GGA-PBEsol run on TaS2, 2D slab, +0.75% in-plane biaxial strain finished: average distance from each atom to its closest neighbor = 2.466 angstrom, separation of the outermost nuclei along the surface normal = 3.101 angstrom, shortest S–neighbor distance in the first coordination shell = 2.466 angstrom, largest S–ligand distance in the first coordination shell = 2.466 angstrom
MS2 run on antifluorite PbMg2, at p = 8 GPa finished: cell volume per atom = 23.0 A^3/atom; vs measured: PbMg2 (Fm-3m) at ambient pressure: volume 26.38 Å³/atom (293 K, diffraction)
GGA-PBEsol run on Na4SiCS6 (C2, #5) finished: crystallographic density D_x = 2.088 g/cm3, average distance from each atom to its closest neighbor = 2.203 angstrom, lattice parameter along the a axis = 11.08 angstrom, cell parameter along the c axis = 7.609 angstrom, lattice angle β of the conventional cell = 110.0 deg, average distance from the Na site to the atoms in its nearest-neighbour shell = 2.894 angstrom
GGA-PBE run on beta-Ga finished: crystallographic density D_x = 6.038 g/cm3, average distance from each atom to its closest neighbor = 2.755 angstrom, lattice parameter along the a axis = 2.775 angstrom, unit cell dimension b = 8.102 angstrom, cell parameter along the c axis = 3.419 angstrom, lattice angle β of the conventional cell = 93.88 deg; vs measured: density 6.22 g/cm³ (β, monoclinic, 256.85 K, metastable form, at its melting point), a = 2.766, b = 8.053, c = 3.332 Å (248.15 K, on the paper's own axes)
PBE+D3(BJ) run on MoW3Se8 (Pmm2, #25) finished: largest Mo–ligand distance in the first coordination shell = 2.534 angstrom
WC run on CuGa2 (P4/mmm, #123) finished: density of states within about 0.2 eV of the Fermi energy = 0.355 states/eV per atom
GGA-PBE run on CdMgSSe (P3m1), +0.5% biaxial strain in the (11-20) plane finished: (11-20) out-of-plane strain = -0.505 %
GGA-PBEsol run on Sn3BaO4, 2D slab, cell parameters taken from PbSn3O4 (remark: doubtful) finished: E_vac − E_CBM = 1.23 eV
r²SCAN+D3(BJ) run on LiI (Fm-3m), at 2 GPa finished: calculated smallest direct gap = 5.638 eV; vs measured: LiI (NaCl structure, Fm-3m) at ambient pressure: band gap 6.1 eV
SevenNet-l3i5+D3(BJ) (machine-learned potential) run on NbTaLiKO6 (R3, #146) finished: c44 = 18.14 GPa, ν_VRH = 0.301, longitudinal sound speed in the polycrystalline material = 4.711 km/s, polycrystalline transverse sound velocity = 2.512 km/s, Debye temperature from elastic constants = 355.0 K
GGA-PBEsol run on hexagonal La2O3 (P-3m1), -1.6% biaxial strain in the (0001) plane finished: calculated smallest direct gap = 3.852 eV; vs measured: La2O3 (C-form, Ia-3): optical gap 5.6 eV (film, onset of strong absorption, UV absorption edge)
GGA-PBEsol run on MgZn5Se3Te3 (P3m1) finished: Debye temperature from elastic constants = 226.1 K
PET-OMat-S (machine-learned potential) run on GeSc2Se2Te2 (I-4m2), -2.4% biaxial strain in the (001) plane finished: cell volume per atom = 25.4 A^3/atom
HSE run on Sn4SSeTe2, 2D slab, cell parameters taken from Ge4SSeTe2 finished: calculated energy band gap = 0.00 eV
r²SCAN run on RuNi3CuAl5 (P4mm) finished: cell volume per atom = 12.3 A^3/atom
SevenNet-l3i5+D3(BJ) (machine-learned potential) run on LiInH2F2 (R3m, #160) finished: cell volume per atom = 12.0 A^3/atom
GGA-PBEsol run on NbBiLi2O6 (R3, #146) finished: cell volume per atom = 11.0 A^3/atom
rVV10 run on W2S3Se (P3m1, #156) finished: calculated smallest direct gap = 1.272 eV
PBEsol+D3(BJ) run on Sb (P63/mmc, #194) finished: cell volume per atom = 27.2 A^3/atom; vs measured: volume 25.11 Å³/atom (diffraction)
GGA-PBEsol run on CdMn3Te4 (P-3m1) (remark: not the ground state) finished: E_f = -0.04 eV/atom
GGA-PBEsol run on WTaSe4 (P-6m2, #187) finished: density of states within about 0.2 eV of the Fermi energy = 0.428 states/eV per atom
GGA-PBEsol run on AlBN2 (P3m1, #156) finished: lattice parameter along the a axis = 2.842 angstrom, cell parameter along the c axis = 9.355 angstrom, crystallographic density D_x = 3.341 g/cm3, average distance from each atom to its closest neighbor = 1.658 angstrom, shortest N–neighbor distance in the first coordination shell = 1.518 angstrom, largest N–ligand distance in the first coordination shell = 1.894 angstrom
HSEsol run on TiHfMgSrO6 (F-43m, #216) finished: calculated smallest direct gap = 2.997 eV
GGA-PBEsol run on Mg3CdS2Se2 (Cmm2, #35) finished: calculated smallest direct gap = 2.099 eV